Calculated properties

Compound, Symmetry, Case, Theory, Remark, Result, experiment
K3La2YTe6, "C2/m, No. 12", -, PET-OMAD-S (machine-learned potential), -, shear sound speed (polycrystalline) 1.632 km/s; Debye temperature from elastic wave velocities 163.2 K, -
Ti2NbV2Fe, C2/m, -, PBEsol, "doubtful: the average over energy may be far from the value at the Fermi level itself, and can even change the other way", mean density of states in a window of roughly ±0.2 eV centred on EF 0.816 states/eV per atom, -
Cu5Ag3, "Amm2, No. 38", -, MACE-MPA-0 (machine-learned potential), -, lowest optical phonon frequency at Γ (imaginary shown as negative) 50.97 cm⁻¹, -
CsAuZnTe2, "Cmme, No. 67", -, PBEsol, -, lowest optical phonon frequency at Γ (imaginary shown as negative) 18.49 cm⁻¹, -
AlYZn4, "P6/mmm, No. 191", -, HSE06, -, atomic volume 17.9 Å^3/atom, -
Hf2AuAg3, "P4mm, No. 99", -, PET-OMat-S (machine-learned potential), -, E_form -0.18 eV per atom, -
Sc4HfTiIn6, "I4/mmm, No. 139", -, PBEsol, -, lowest optical phonon frequency at Γ (imaginary shown as negative) 68.48 cm⁻¹, -
NbRh, "Cmmm, No. 65", -, PBEsol, -, atomic volume 15.4 Å^3/atom, NbRh (P4/mmm): volume 15.38 Å³/atom (diffraction)
HgCd4SeTe4, "R3m, No. 160", -, PET-OMAD-S+D3(BJ) (machine-learned potential), -, E_form -0.26 eV per atom, -
Zr4CN3, "Pmmm, No. 47", -, PBEsol, -, mean density of states in a window of roughly ±0.2 eV centred on EF 0.315 states/eV per atom; G_VRH 170.1 GPa; aggregate Young's modulus Y (VRH) 419.1 GPa; polycrystalline Poisson's ratio ν (Hill average) 0.232; isotropic aggregate VP 8.219 km/s; shear sound speed (polycrystalline) 4.854 km/s, -
NaKTe, "F-43m, No. 216", -, SevenNet-0 (machine-learned potential), without LO-TO splitting, top zone-centre optical mode 111 cm⁻¹, -
WNi3, "P63/mmc, No. 194", -, EAM (force field), -, energy relative to the I4/mmm phase 11.93 meV per atom, -
GeSi3, "P3m1, No. 156", +2.4% biaxial (0001) strain at constant perpendicular cell length, r2SCAN, -, average nearest-neighbor distance 2.400 Å; minimum distance from Ge to its nearest neighbors 2.426 Å; longest Ge bond length in the first coordination shell 2.434 Å, -
Li3VS3Se, "R3m, No. 160", -, HLE16, -, computed bandgap 1.82 eV, -
NaHSe, Amm2, -, rev-vdW-DF2, -, ρ_calc 2.743 g/cc; average nearest-neighbor distance 1.995 Å; unit-cell edge length a 4.168 Å; unit-cell parameter b 4.308 Å; lattice parameter c 6.945 Å; mean distance between the sodium site and the 14 closest atoms 3.350 Å, -
K2BaSrI6, "R3, No. 146", -, TASK, -, hole eff. mass (directional harmonic avg.) 1.371 m0, -